Task: estimate the DFT (PBEsol) result for CdZn2O3 (Imm2) (+3% biaxial strain in the (001) plane, other dimensions held).
Answer: average nearest-neighbor distance 2.044 Å, shortest Zn–X distance (X in the first shell) 2.005 Å and longest Zn–X distance (X = first-shell neighbor) 2.029 Å

Q: What does DFT-LDA give for YScTa2O8 (P2) (-0.75% isotropic strain within the (010) plane)?
A: The calculated direct band gap is 4.132 eV.

Task: estimate the PBE+D3(BJ) result for TiVS4 (P-3m1).
Answer: DOS near E_F (about ±0.2 eV) 0.399 states/eV per atom, near-E_F spin polarization 6.70 % and maximum site-projected spin moment 0.673 μB

Task: estimate the PET-MAD-S 1.6 (machine-learned potential) result for SnGe2Si7 (R3m) (+2.25% biaxial strain in the (0001) plane).
Answer: energy difference ΔE with respect to the unstrained lattice 11.15 meV atom⁻¹ and mean biaxial stress (tension positive) 3.531 GPa

Q: What does PET-MAD-S 1.6 (machine-learned potential) give for HfZrVN3 (P3m1) (+4.5% shear, axes [11-20] and [0001])?
A: The energy difference ΔE with respect to the unstrained lattice is 12.18 meV atom⁻¹ and the shear stress σ_s is 8.023 GPa.

Task: estimate the r²SCAN+rVV10 result for MgSn3O4 (Cm).
Answer: mean atomic volume 15.9 Å^3/atom

Task: estimate the DFT (PBE) result for In5GaP2Sb4 (Cm) (-1% isotropic strain within the (001) plane).
Answer: energy difference ΔE with respect to the unstrained lattice 1.874 meV atom⁻¹ and mean biaxial stress (tension positive) -0.928 GPa

Q: What does DFT-LDA give for WTiO4 (I-4m2) ((001) in-plane biaxial strain of +3%, no out-of-plane cell relaxation)?
A: The calculated band gap is 0.00 eV.

Task: estimate the r2SCAN meta-GGA result for PtB2CrO6 (R-3).
Answer: maximum site-projected spin moment 2.960 μB

Q: What does HSE06@PBE give for a sheet of SnBiSbTe4 (-1% biaxial strain in its plane)?
A: The calculated band gap is 0.89 eV.

Task: estimate the r2SCAN meta-GGA result for SiSn (Imm2).
Answer: mean atomic volume 28.6 Å^3/atom

Q: What does PBE+D3(BJ) give for ZrGeTe (P4/nmm)?
A: The mean atomic volume is 21.0 Å^3/atom.
In the lab, ZrGeTe (P4/nmm) shows a volume of 21.42 Å³/atom (diffraction).

Task: estimate the rev-vdW-DF2 result for TaW2MoTe8 (Pmm2).
Answer: heat of formation -0.16 eV/atom

Task: estimate the SevenNet-0 (machine-learned potential) result for Ag3Bi2SbS6 (P-3m1).
Answer: mean atomic volume 22.3 Å^3/atom

Task: estimate the DFT (PBEsol) result for NbCrC (P3m1).
Answer: orientationally averaged ρλ figure of merit 12.07 10⁻¹⁶ Ω m², (ρλ)_ab 12.01 10⁻¹⁶ Ω m², product of resistivity and electron mean free path along the c direction 12.19 10⁻¹⁶ Ω m², Poisson's ratio ν_H in the Hill approximation 0.276, aggregate compressional wave velocity V_P 7.403 km/s and speed of sound (shear waves, polycrystal) 4.120 km/s

Task: estimate the r2SCAN meta-GGA result for GeSi5N8 (Pm) (+2% biaxial strain in the (001) plane, other dimensions held).
Answer: mean biaxial stress (tension positive) 10.99 GPa

Q: What does PBEsol+D3(BJ)+SOC give for ZnTe (F-43m)?
A: The bulk modulus is 55 GPa.
Experiment gives it a bulk modulus of 51 GPa.

Q: What does DFT (PBE) give for alpha-Si3N4 (-2.4% [11-20] uniaxial strain, lateral dimensions fixed) (remark: doubtful)?
A: The energy difference ΔE with respect to the unstrained lattice is 8.022 meV atom⁻¹.

Q: What does PET-MAD-S 1.6 (machine-learned potential) give for ordered Si0.5Ge0.125Sn0.375 (Cm)?
A: The mean atomic volume is 25.6 Å^3/atom.

Task: estimate the r2SCAN meta-GGA result for ThAu2 (P6/mmm) (at 1.5 GPa).
Answer: wavenumber of the lowest-lying optical phonon at the Brillouin zone centre (negative if imaginary) 64.84 cm^-1

Task: estimate the DFT (PBE) result for ScGaAlN3 (I4mm) (remark: doubtful).
Answer: total (electronic + ionic) dielectric constant 94.2

Task: estimate the MACE-MPA-0 (machine-learned potential) result for B2 TiPd (Pm-3m) (remark: doubtful: the cell is unstable against strain in DFT).
Answer: elastic tensor component C11 93.59 GPa, elastic tensor component C12 137.7 GPa and elastic tensor component C44 45.04 GPa

Q: What does rev-vdW-DF2 give for MgSnO2 (P4mm) (remark: doubtful)?
A: The m_h* (harmonic average over directions) is 2.647 m_e.

Q: What does DFT (PBE) give for AlGa2PAs2 (Imm2)?
A: The wavenumber of the lowest-lying optical phonon at the Brillouin zone centre (negative if imaginary) is 77.16 cm^-1.